Simulation summary

BaAgSb [P63/mmc, #194] by r2SCAN meta-GGA => unit-cell parameter a 4.866 Å, lattice constant c 9.314 Å [measured: a = 4.837, c = 9.177 Å (diffraction)]
B2 MnPd, vanadium incorporated on the Mn sublattice, 1 of 16 replaced by r2SCAN meta-GGA (remark: not the ground state; doubtful: the run may have ended in a false, metastable or unconverged electronic or spin state) => unit-cell parameter a 3.113 Å, average bond length at the dopant site (8 nearest neighbors) 2.696 Å, atomic volume change ΔΩ/Ω0 0.127 %
cryolite-type Na3FeF6, point defect Mn(Fe), 1 of 4 replaced by r2SCAN meta-GGA => unit-cell parameter a 5.444 Å, lattice constant b 5.743 Å, lattice constant c 9.513 Å, average bond length at the dopant site (6 nearest neighbors) 1.937 Å, atomic volume change ΔΩ/Ω0 0.041 %
La4N2Se3 [C2/c, #15], point defect Cl(Se) (14-fold site), 1 of 12 replaced by r2SCAN meta-GGA => unit-cell parameter a 13.39 Å, lattice constant b 10.39 Å, lattice constant c 6.587 Å, average bond length at the dopant site (14 nearest neighbors) 3.455 Å, atomic volume change ΔΩ/Ω0 -0.512 %
GeBrAt [P3m1] by r2SCAN+rVV10 => unit-cell parameter a 4.175 Å, lattice constant c 6.614 Å
AlB2-type VB2 [P6/mmm], Cr substituting for V, 1 in 8 by r2SCAN meta-GGA => unit-cell parameter a 2.982 Å, lattice constant c 3.003 Å, average bond length at the dopant site (12 nearest neighbors) 2.281 Å, atomic volume change ΔΩ/Ω0 -0.553 %
pyrochlore Y2Mo2O7, point defect Sr(Y), 1 of 8 replaced by r2SCAN meta-GGA => unit-cell parameter a 10.30 Å, average bond length at the dopant site (8 nearest neighbors) 2.548 Å, atomic volume change ΔΩ/Ω0 0.961 %
Mo3Zn [Pm-3n], V substituting for Mo, 1 in 24 by r2SCAN meta-GGA => unit-cell parameter a 4.922 Å, average bond length at the dopant site (14 nearest neighbors) 2.849 Å, atomic volume change ΔΩ/Ω0 -0.442 %
YHfGe [P4/nmm, #129], point defect Zr(Hf), 1 of 8 replaced by r2SCAN meta-GGA => unit-cell parameter a 4.176 Å, lattice constant c 7.869 Å, average bond length at the dopant site (8 nearest neighbors) 2.944 Å, atomic volume change ΔΩ/Ω0 0.255 %
BaSr2Zn [C2/m], Mg substituting for Zn, 1 in 8 by r2SCAN meta-GGA => unit-cell parameter a 8.214 Å, lattice constant b 8.218 Å, lattice constant c 11.39 Å, average bond length at the dopant site (8 nearest neighbors) 3.583 Å, atomic volume change ΔΩ/Ω0 1.320 %
Ca2PtAuN [P4/mmm], P substituting for N, 1 in 8 by r2SCAN meta-GGA => unit-cell parameter a 5.044 Å, lattice constant c 3.920 Å, average bond length at the dopant site (2 nearest neighbors) 2.175 Å, atomic volume change ΔΩ/Ω0 3.814 %
KPO2F2 [Pnma] by HSE06 hybrid DFT => unit-cell parameter a 8.118 Å, lattice constant b 6.213 Å, lattice constant c 7.832 Å [measured: a = 8.039, b = 6.205, c = 7.635 Å (diffraction, on the paper's own axes)]